{"formula": "ordered PdGe0.5Si0.5", "sg": "#4", "case": "(100)-oriented surface, film thickness 14.8 Å", "xc": "HSE06", "remark": "doubtful: it includes the strain energy of another functional's geometry", "surface formation energy [J m⁻²]": 0.7}
{"formula": "ScMnGe", "sg": "P4/nmm", "case": "(001) surface, 13.4 Å film", "xc": "r2SCAN", "remark": "doubtful: it includes the strain energy of another functional's geometry", "surface formation energy [J m⁻²]": 1.0}
{"formula": "HfTa5W6", "sg": "#71", "case": "(001)-oriented surface, film thickness 13.7 Å", "xc": "r2SCAN", "workfunction [eV]": 4.9}
{"formula": "B2NP", "sg": "Pmc21", "case": "(110) surface, 7.5 Å film", "xc": "WC", "ionization potential [eV]": 5.2}
{"formula": "ordered inverse spinel zinc orthotitanate", "xc": "HSE06", "a-axis lattice constant [Å]": 6.005, "c [Å]": 8.400, "experiment": "a = 5.993, c = 8.427 Å (diffraction)"}
{"formula": "Co3Ag3Cu", "sg": "#160", "xc": "r2SCAN", "magnetization M [Bohr magnetons per atom]": 0.8}
{"formula": "Ta5VNi2", "sg": "#115", "xc": "HSE06", "computed energy gap [eV]": 0.0}
{"formula": "ScNi2Ga", "sg": "#225", "case": "neutral nickel antisite on the scandium site (Ni_Sc), simulation box of 32 atoms", "xc": "LDA", "mean density of states in a window of roughly ±0.4 eV centred on EF [states/eV per atom]": 0.665}
{"formula": "BaCa2Au2", "sg": "Cmc21", "case": "La substituting for Ba, 1 in 6", "xc": "BLYP", "remark": "doubtful: it includes the strain energy of another functional's geometry", "energy of substitution [eV]": 0.4}
{"formula": "α-V2O5", "sg": "Pmmn", "xc": "AM05+U", "computed largest gap near EF [eV]": 2.296, "computed energy of the lowest unoccupied state relative to the highest occupied state [eV]": 2.296, "experiment": "optical gap = 2.38 eV (orthorhombic layered (Pmmn), optical reflectance)"}
{"formula": "Hf2Ge", "sg": "I4/mcm", "case": "Pd substituting for Hf, 1 in 16", "xc": "PBEsol", "mean density of states in a window of roughly ±0.4 eV centred on EF [states/eV per atom]": 0.558}
{"formula": "SnS2 (tin disulfide)", "case": "sheet", "xc": "HSE06@PBE", "computed energy gap [eV]": 2.4}
{"formula": "ZrVAg", "sg": "#129", "case": "(100)-oriented surface, film thickness 10.7 Å", "xc": "r2SCAN+SOC", "remark": "doubtful: it includes the strain energy of another functional's geometry", "surface formation energy [J m⁻²]": 1.9}
{"formula": "NiAuZn3", "sg": "#11", "case": "(010)-oriented surface, film thickness 7.3 Å", "xc": "HSE06", "mean density of states in a window of roughly ±0.2 eV centred on EF [states/eV per atom]": 0.301}
{"formula": "Ba2LaTaO6", "sg": "#148", "case": "rhenium atom occupying a tantalum lattice site (Re_Ta), sublattice concentration 1/4", "xc": "HLE17", "cell spin magnetic moment [Bohr magnetons]": 2, "maximum spin magnetic moment on a single atom [Bohr magnetons]": 1.542}
{"formula": "Li4Sr3Si2N6", "sg": "#12", "case": "neutral missing silicon atom (V_Si), simulation box of 45 atoms", "xc": "PBEsol+SOC", "remark": "doubtful: the moment doesn't fit the electron count, so bands are partly filled on this k-mesh", "cell spin magnetic moment [Bohr magnetons]": 3.524, "maximum spin magnetic moment on a single atom [Bohr magnetons]": 0.585, "magnitude of the largest atomic orbital magnetic moment [Bohr magnetons]": 0.001}